{"compound": "GaSbO4", "space_group": "C2/m", "method": "DFT (PBEsol)", "V/N [Å³/atom]": 12.6}
{"compound": "Sr3Si2SnGe", "space_group": "Imm2", "method": "r2SCAN meta-GGA", "V/N [Å³/atom]": 28.0}
{"compound": "Mg2VO3", "space_group": "Immm", "system": "-2% uniaxial strain along [010]", "method": "DFT (PBEsol)", "V/N [Å³/atom]": 9.2}
{"compound": "chromium chloride (CrCl3)", "space_group": "Pm-3m", "method": "r2SCAN-L", "V/N [Å³/atom]": 20.0, "experiment": "CrCl3 (P3212): volume 22.60 Å³/atom (diffraction)"}
{"compound": "CaMg2CdTe3Se", "space_group": "C2/m", "method": "PET-OMat-S (machine-learned potential)", "V/N [Å³/atom]": 27.6}
{"compound": "NbGeO4", "space_group": "Cmmm", "system": "biaxial ε∥ = +1%, (001) plane", "method": "r2SCAN meta-GGA", "V/N [Å³/atom]": 10.7}
{"compound": "ScGe2InTe5", "space_group": "P3m1", "method": "r2SCAN+rVV10", "V/N [Å³/atom]": 28.9}
{"compound": "cobalt rhodium arsenide (CoRhAs2)", "space_group": "Pmn21", "method": "PET-OMat-S (machine-learned potential)", "V/N [Å³/atom]": 14.8}